DFT results

DFT-PBEsol run on bcc Ni finished: theoretical density = 9.324 g/cc, mean nearest-neighbour (NN) spacing = 2.386 Å, length of lattice vector a = 2.755 Å, mean distance d_avg of the 8 nearest atoms from the Ni site = 2.386 Å; vs observed: Ni (Im-3m): a = 2.82 Å (film, 3.5 nm, grazing-angle XRD); Ni (fcc, Fm-3m): density 8.8 g/cm³ (293 K)